Computed values

CHGNet 0.3.0 (machine-learned potential) run on L12 ScPt3 in Pm-3m, No. 221, at the lattice parameters of TiPt3 finished: minimum optical phonon frequency ω_min at the Γ point (imaginary modes negative) = 86.09 cm^-1
LDA run on Ni2GeO4 in Fd-3m, No. 227, magnetic ordering: ferromagnetic finished: largest local spin magnetic moment μ_spin = 1.536 μB; vs lab value: Ni2GeO4 (spinel, Fd-3m): ordered moment = 2.2 μB (for Ni, neutron diffraction)
PBEsol run on Heusler TmAg2In finished: ρ = 10.13 g/cm^3, mean nearest-neighbour distance = 2.985 Å, lattice parameter along the a axis = 6.893 Å, mean bond length between the Ag site and its 8 nearest neighbours = 2.985 Å; vs lab value: a = 6.867 Å (diffraction)
PET-MAD-S 1.6 (machine-learned potential) run on SrCaTiSnO6 in Pmmm, No. 47, external pressure of 2.5 GPa finished: mean atomic volume = 12.3 Å3/atom